Formula	Space group	Case	Theory	Remark	Result	experiment
Pb4CdS2Te3	Cm	at 2 GPa	r2SCAN	-	lattice constant a 14.70 Å; lattice constant b 4.297 Å; lattice constant c 10.47 Å; density 7.869 g/cm³; mean distance to the nearest neighbour 2.898 Å; shortest distance from Te to its first shell of neighbours 2.898 Å	-
ZrPdAuIn	F-43m	-	r2SCAN	-	lattice constant a 6.678 Å; density 11.36 g/cm³; mean distance to the nearest neighbour 2.891 Å; shortest distance from Zr to its first shell of neighbours 2.891 Å; longest distance from Zr to its first shell of neighbours 2.891 Å	-
In2TeSe	P-3m1	-	r²SCAN+D3(BJ)	-	lattice constant a 4.174 Å; lattice constant c 17.37 Å; density 5.529 g/cm³; mean distance to the nearest neighbour 2.741 Å	-
Yb3InC	Pm-3m	-0.5% strain applied along the [111] axis	r2SCAN	-	lattice constant a 4.973 Å; density 8.720 g/cm³; mean distance to the nearest neighbour 2.691 Å; shortest distance from Yb to its first shell of neighbours 2.487 Å; longest distance from Yb to its first shell of neighbours 2.487 Å; mean transverse strain 0.139 %	-
Ge2PN3	P21	-	r2SCAN	-	lattice constant a 4.577 Å; lattice constant b 5.903 Å; lattice constant c 5.426 Å; density 4.944 g/cm³; mean distance to the nearest neighbour 1.667 Å; β of the conventional cell 90.48 °	-
MgCoNi3O8	R-3m	+1.5% biaxial strain in the (11-20) plane	r2SCAN	-	lattice constant a 5.623 Å; lattice constant c 14.74 Å; density 4.832 g/cm³; mean distance to the nearest neighbour 1.898 Å; shortest distance from Mg to its first shell of neighbours 2.144 Å; longest distance from Mg to its first shell of neighbours 2.168 Å	-
TmFeGe2O7	C2/m	-	PBE+U	-	lattice constant a 10.79 Å; lattice constant b 8.715 Å; lattice constant c 6.637 Å; β of the conventional cell 116.4 °	-
Cd2Hg2S3Se	Pm	-1.5% biaxial strain in the (010) plane	HSE06	-	lattice constant a 5.886 Å; lattice constant b 4.289 Å; lattice constant c 8.316 Å; density 6.338 g/cm³; mean distance to the nearest neighbour 2.559 Å; shortest distance from Cd to its first shell of neighbours 2.537 Å	-
In3GaAs3P	P4/mmm	+1.2% biaxial strain in the (001) plane	r2SCAN	-	lattice constant a 3.984 Å; lattice constant c 11.03 Å; density 6.355 g/cm³; mean distance to the nearest neighbour 2.708 Å; shortest distance from As to its first shell of neighbours 2.631 Å; longest distance from As to its first shell of neighbours 2.884 Å	-
ZrNiGe	P4/nmm	at 5 GPa	r2SCAN	-	lattice constant a 3.798 Å; lattice constant c 6.370 Å; density 8.045 g/cm³; mean distance to the nearest neighbour 2.532 Å; shortest distance from Ge to its first shell of neighbours 2.427 Å; longest distance from Ge to its first shell of neighbours 2.788 Å	-
C16H20S2	P-1	at 4 GPa	r²SCAN+D3(BJ)	-	lattice constant a 6.334 Å; lattice constant b 6.853 Å; lattice constant c 7.305 Å; density 1.590 g/cm³; mean distance to the nearest neighbour 1.151 Å; shortest distance from H to its first shell of neighbours 1.079 Å	-
Fe4O5	Cmcm	-	PBEsol	not the ground state	lattice constant a 2.802 Å; lattice constant b 9.548 Å; lattice constant c 12.46 Å; density 6.045 g/cm³; mean distance to the nearest neighbour 1.946 Å	a = 2.893, b = 9.807, c = 12.583 Å (X-ray powder diffraction, on the paper's own axes)
LiScPdGe	F-43m	-	r2SCAN	-	lattice constant a 6.255 Å; density 6.270 g/cm³; mean distance to the nearest neighbour 2.708 Å	-
SiC	P3m1	+2% biaxial strain in the (11-20) plane	PBEsol	-	lattice constant a 3.121 Å; lattice constant c 12.85 Å; density 3.114 g/cm³; mean distance to the nearest neighbour 1.897 Å; shortest distance from Si to its first shell of neighbours 1.896 Å; longest distance from Si to its first shell of neighbours 1.926 Å	unstrained SiC (phase not stated): density = 3160 kg/m³, or 3.16 g/cm³ (293 K, high purity)
Cu9In2Ge	P4/mmm	-1% biaxial strain in the (110) plane	r2SCAN	-	lattice constant a 3.769 Å; lattice constant c 11.13 Å; density 9.182 g/cm³; mean distance to the nearest neighbour 2.598 Å; shortest distance from In to its first shell of neighbours 2.640 Å; longest distance from In to its first shell of neighbours 2.702 Å	-
ZnTe	P63mc	-1% biaxial strain in the (0001) plane	r2SCAN	-	lattice constant a 4.272 Å; lattice constant c 14.24 Å; density 5.697 g/cm³; mean distance to the nearest neighbour 2.630 Å; shortest distance from Te to its first shell of neighbours 2.630 Å; longest distance from Te to its first shell of neighbours 2.650 Å	unstrained ZnTe (F-43m): density = 5.72 g/cm³
Cd3HgSe4	Pm	-	r2SCAN	-	lattice constant a 7.104 Å; lattice constant b 4.355 Å; lattice constant c 7.531 Å; density 6.084 g/cm³; mean distance to the nearest neighbour 2.660 Å; β of the conventional cell 90.01 °	-
Fe3Sn2	R-3m	-	PBEsol	-	lattice constant a 5.248 Å; lattice constant c 19.44 Å; density 8.703 g/cm³; mean distance to the nearest neighbour 2.569 Å	a = 5.344, c = 19.845 Å (rhombohedral)
ZrScCu2Si2	P21/m	-	r2SCAN	-	lattice constant a 6.521 Å; lattice constant b 3.958 Å; lattice constant c 7.207 Å; density 5.702 g/cm³; mean distance to the nearest neighbour 2.508 Å; β of the conventional cell 90.20 °	-
TiTaNiAl5	P4/mmm	-	r2SCAN	-	lattice constant a 3.791 Å; lattice constant c 8.416 Å; density 5.799 g/cm³; mean distance to the nearest neighbour 2.681 Å	-
Ge2Sn4Se5Te	P3m1	-	r2SCAN	-	lattice constant a 4.167 Å; lattice constant c 21.74 Å; density 5.803 g/cm³; mean distance to the nearest neighbour 2.814 Å; shortest distance from Te to its first shell of neighbours 2.833 Å; longest distance from Te to its first shell of neighbours 3.383 Å	-
Fe2Co2Al	R-3m	-	PBEsol	-	lattice constant a 3.953 Å; lattice constant c 12.34 Å; density 7.653 g/cm³; mean distance to the nearest neighbour 2.410 Å	-
Mn5FePt2Ni8	P-1	-2% biaxial strain in the (001) plane	PBEsol	-	lattice constant a 4.287 Å; lattice constant b 6.607 Å; lattice constant c 6.761 Å; density 10.98 g/cm³; mean distance to the nearest neighbour 2.467 Å; shortest distance from Ni to its first shell of neighbours 2.458 Å	-
MgSiB4	P6/mmm	-	r2SCAN	-	lattice constant a 3.022 Å; lattice constant c 6.757 Å; density 2.972 g/cm³; mean distance to the nearest neighbour 1.973 Å	-
Ti5Co6Cu	Immm	-3% strain applied along the [001] axis	r2SCAN	-	lattice constant a 4.061 Å; lattice constant b 6.236 Å; lattice constant c 11.68 Å; density 7.370 g/cm³; mean distance to the nearest neighbour 2.454 Å; shortest distance from Ti to its first shell of neighbours 2.433 Å	-
TaTi2SiC4	P3m1	-	r2SCAN	-	lattice constant a 3.284 Å; lattice constant c 10.88 Å; density 5.768 g/cm³; mean distance to the nearest neighbour 1.982 Å; shortest distance from C to its first shell of neighbours 1.878 Å; longest distance from C to its first shell of neighbours 2.128 Å	-
LaPtAuGa2	P4/nmm	-	PBEsol	-	lattice constant a 4.380 Å; lattice constant c 10.27 Å; density 11.30 g/cm³; mean distance to the nearest neighbour 2.667 Å	-
Na8Mo2N4SO3	P1	at 7.5 GPa	r2SCAN	-	lattice constant a 5.922 Å; lattice constant b 5.934 Å; lattice constant c 8.270 Å; density 3.361 g/cm³; mean distance to the nearest neighbour 2.028 Å; shortest distance from O to its first shell of neighbours 1.843 Å	-
DyCuPb	P63mc	-	PBEsol	-	lattice constant a 4.555 Å; lattice constant c 7.331 Å; density 10.92 g/cm³; mean distance to the nearest neighbour 2.791 Å	a = 4.571, c = 7.345 Å (X-ray diffraction)
LiSr2AuO4	P4/mmm	(001) biaxial strain, ε = +1%	HSE06	-	lattice constant a 5.766 Å; lattice constant c 3.412 Å; density 6.488 g/cm³; mean distance to the nearest neighbour 2.180 Å; shortest distance from Li to its first shell of neighbours 2.065 Å; longest distance from Li to its first shell of neighbours 2.065 Å	-
Zr4S2Se5Te	P3m1	-	r²SCAN+D3(BJ)	-	lattice constant a 3.775 Å; lattice constant c 24.72 Å; density 5.178 g/cm³; mean distance to the nearest neighbour 2.664 Å; shortest distance from Te to its first shell of neighbours 2.896 Å; longest distance from Te to its first shell of neighbours 2.896 Å	-
HFeOSe	Pm	(010) biaxial strain, ε = -3%	r2SCAN	-	lattice constant a 5.735 Å; lattice constant c 5.887 Å; density 4.743 g/cm³; mean distance to the nearest neighbour 1.616 Å; shortest distance from Fe to its first shell of neighbours 1.805 Å; strain normal to the (010) plane 1.719 %	-